## ordered In$_{0.5}$Ga$_{0.5}$As (P3m1)
r²SCAN results
volume per atom: 25.6 Å³/atom

## AlGaNAs (Cm)
GGA-PBEsol results
mean density of states in a window of roughly ±0.2 eV centred on E$_{F}$: 0.159 states/eV per atom

## PdCo$_{5}$ intermetallic (P$\bar{6}$m2), -2.4% biaxial strain in the (11-20) plane
LDA results
calculated electronic band gap: 0.00 eV

## sodium lanthanum zirconium oxide NaLaZr$_{2}$O$_{6}$ (I$\bar{4}$2m), +2% biaxial strain in the (001) plane
LAK results
strain energy per atom: 8.803 meV atom⁻¹
avg. in-plane stress (+ = tension): 5.194 GPa

## lead lanthanum niobium oxide Pb$_{2}$LaNbO$_{6}$ (Fm$\bar{3}$m)
GGA-PBEsol results
heat of formation: -2.13 eV atom⁻¹

## FeCoMnNi intermetallic (Pmmm)
PW91 results
magnetic moment per atom: 1.12 μB per atom
experimental value: FeCoMnNi (fcc, Fm-3m): saturation moment per atom 0.19 μB (as-cast, not at 0 K)

## β′-CuZn
r²SCAN results
mean density of states in a window of roughly ±0.2 eV centred on E$_{F}$: 0.231 states/eV per atom
mean Fermi velocity ⟨v$_{F}$⟩: 14.27 10⁵ m/s

## Co$_{7}$PtPd$_{6}$ intermetallic (P4/mmm), at 16 GPa
vdW-DF2 results
mean density of states in a window of roughly ±0.4 eV centred on E$_{F}$: 1.110 states/eV per atom
spin polarisation in the vicinity of the Fermi level: -71.68 %
highest spin moment of any atom: 1.765 Bohr magnetons

## M'-YTaO4 (P2/c), -3% biaxial strain in the (100) plane
GGA-PBEsol results
longest center-to-vertex distance in the O coordination polyhedron: 1.966 Å
lattice strain Δd/d$_{0}$ of the (100) planes: 2.012 %

## lead oxalate (P$\bar{1}$), -0.5% biaxial strain in the (001) plane
vdW-DF-cx results
calculated minimum direct energy gap: 2.725 eV

## calcium cobalt nickel phosphide Ca$_{2}$CoNi$_{6}$P$_{4}$ (Pmn2$_{1}$)
GGA-PBE results
lattice constant a: 3.685 Å
b: 9.150 Å
cell parameter along the c axis: 10.31 Å

## RuNi$_{3}$Ge$_{2}$Si$_{2}$ (Pm)
WC results
mean density of states in a window of roughly ±0.2 eV centred on E$_{F}$: 0.248 states/eV per atom

## FeNiBr4 (C2/m), on the lattice of FeNiCl4
rev-vdW-DF2 results
mean density of states in a window of roughly ±0.2 eV centred on E$_{F}$: 0.775 states/eV per atom
spin polarisation in the vicinity of the Fermi level: -91.91 %
highest spin moment of any atom: 3.436 Bohr magnetons

## ordered Ga$_{0.2}$Al$_{0.8}$P (R3m), +3% biaxial strain in the (0001) plane
GGA-PBEsol results
volume per atom: 21.3 Å³/atom

## rock-salt rubidium chloride (Fm$\bar{3}$m)
PET-OMat-S (machine-learned potential) results
volume per atom: 37.6 Å³/atom
experimental value: volume 35.63 Å³/atom (diffraction)

## Mo$_{3}$Ga intermetallic (Pm$\bar{3}$n), on the lattice of V3Ga
GGA-PBE results
mean density of states in a window of roughly ±0.2 eV centred on E$_{F}$: 0.353 states/eV per atom

## ordered Ni$_{2}$Ge$_{0.5}$Si$_{0.5}$ (Pmn2$_{1}$), +2% uniaxial strain along [010]
PET-MAD-S 1.6 (machine-learned potential) results
volume per atom: 11.2 Å³/atom

## zinc cadmium tin oxide ZnCdSn$_{2}$O$_{6}$ (Cm), -2.25% uniaxial strain along [001], other dimensions held
GGA-PBE results
remark: doubtful
orientationally averaged effective hole mass (harmonic average): 6.789 m_e

## tantalum niobium tungsten carbide Ta$_{2}$NbWC$_{3}$ (R3m), at 10 GPa
GGA-PBEsol results
lattice constant a: 3.073 Å
cell parameter along the c axis: 29.59 Å
mass density: 13.89 g/cm³
average nearest-neighbor distance ⟨d$_{NN}$⟩: 2.144 Å
mean bond length between the W site and its 3 nearest neighbours: 2.083 Å

## GaBP$_{2}$ (P$\bar{4}$m2)
PET-OMat-S (machine-learned potential) results
elastic constant C$_{44}$: 92.24 GPa

## B6P (R-3m), at 4.5 GPa
WC results
volume per atom: 8.7 Å³/atom

## Sc2GeSiO7 (Cm)
HSE results
calculated minimum direct energy gap: 6.685 eV

## Y3TaO7 (Cmmm)
SevenNet-l3i5 (machine-learned potential) results
K$_{0}$: 157 GPa

## Ni$_{5}$AuSn$_{2}$ intermetallic (Amm2)
GGA-PBEsol results
lattice constant a: 4.305 Å
b: 5.481 Å
cell parameter along the c axis: 9.111 Å
mass density: 11.24 g/cm³
average nearest-neighbor distance ⟨d$_{NN}$⟩: 2.571 Å
shortest center-to-vertex distance in the Ni coordination polyhedron: 2.560 Å